Simulation summary

crystal, symmetry, system, method, remark, result, measured
NbPt3, P21/m, -, optB86b-vdW, -, mean atomic volume 15.7 A^3/atom, volume 15.35 Å³/atom (diffraction)
cubic SiP₂O₇, #205, -, vdW-DF-cx, without LO-TO splitting, top zone-centre optical mode 1320 cm-1, "highest zone-centre phonon 1234 cm⁻¹ (cubic, polycrystal, Ag mode, Raman spectroscopy)"
GdAlO3 perovskite, Pnma, -, DFT (PBEsol), -, rigidity modulus μ of the isotropic aggregate 115 GPa; aggregate Young's modulus 288 GPa; aggregate Poisson's ratio 0.256; stiffness matrix element C11 289 GPa; stiffness matrix element C12 124 GPa; stiffness matrix element C13 126 GPa, "shear modulus 120 GPa (perovskite, isotropic aggregate value)"
CdI2-type VCl₂, -, -, r2SCAN0, in its own antiferromagnetic order, magnetization M 0.00 μ_B/atom, -
AlB2-type VB₂, -, -, AM05, -, mean atomic volume 7.6 A^3/atom, volume 7.82 Å³/atom (diffraction)
cubic Y₂O₃, -, -, B3LYP, -, a-axis lattice constant 10.676 angstrom, a = 10.596 Å (diffraction)
InI, #63, -, PBE0, -, ion-clamped dielectric constant 7.38, electronic permittivity 7.7
zinc-blende BeS, F-43m, -, HSEsol, -, a-axis lattice constant 4.831 angstrom, "a = 4.865 Å (sphalerite, 298 K)"
Tb₄GaSbS₉, #41, at the r2SCAN geometry, B3LYP, 4f levels left out, "calculated smallest direct band-gap energy Eg,dir 3.58 eV", band gap 2.44 eV (orthorhombic)
CuF, #216, -, LAK, -, mean atomic volume 14.3 A^3/atom, -
NaCl-type UN, -, -, PBE0, -, magnetization M 0.10 μ_B/atom, -
lacunar spinel GaV₄Se₈, #216, -, vdW-DF-cx, -, spin magnetic moment of V 1.15 μ_B, -